* YMgAl (P6̄2m, #189): DFT (r2SCAN) magnetic moment 0.0 μB per atom
* zinc-blende AlAs (F4̄3m, #216): DFT (r2SCAN) magnetic moment 0.0 μB per atom
* ordered FeGa₀.₂₅Al₀.₇₅ (Pmmm, #47): DFT (r2SCAN) largest atomic moment 2.51 μB, magnetisation 0.00 T, size of the spin polarisation at Fermi level 0.00 %, lead of parallel spins over the best other order -122 meV per magnetic atom
* AgC3O3N2H3S (P21/c): DFT (r2SCAN) electronic permittivity by r2SCAN 3.05
* La₃Cu₂ (I4/mmm, #139), (105) surface plane: DFT (r2SCAN) surface energy 0.8 J/m²
* Ti₅Sn₅O₁₄ (P1, #1): DFT (PBEsol) magnetic moment 0.0 μB per atom
* C15 LaRu₂ (Fd3̄m, #227), compare: mixture: DFT (PBEsol) volume in PBEsol 18.29 Å³ per atom, formation energy in PBEsol -0.056 eV per atom, largest moment on an atom in PBEsol 0.00 μB; vs measured: volume 19.49 Å³/atom (diffraction)
* Sr₂Rh₃As₃ (Immm, #71), (017) surface plane: DFT (r2SCAN) (remark: perhaps lowered by a distortion) surface energy 0.9 J/m²
* pyrochlore In₂Ge₂O₇, (211) surface plane: band alignment in G0W0 (on r2SCAN's bands) (remark: a learned potential puts a cut that couldn't be used 0.15 J/m² lower) ionisation energy by G0W0 8.88 eV, electron affinity by G0W0 at the most stable face 5.38 eV
* Ag₁₆Cd₇Ge₈MoTe₈Se₂₄ (Cm, #8): r2SCAN+rVV10 (remark: the magnetic order is undecided) magnetic moment 0.0 μB per atom
* Cu2SiTeSe2 (Imm2): DFT (r2SCAN) shear modulus 31 GPa, Young's modulus 80 GPa
* Li₂NbOF₅ (Cm, #8): r2SCAN+rVV10 volume 11 Å³ per atom